Calculated properties

1. perovskite potassium vanadium trifluoride: DFT (r2SCAN) (remark: not the ground state) lattice constant a 4.127 Å [experimental value: a = 4.1 Å]
2. PtCa₂Si (No. 160): DFT (r2SCAN) lattice constant a 4.178 Å, lattice constant c 22.79 Å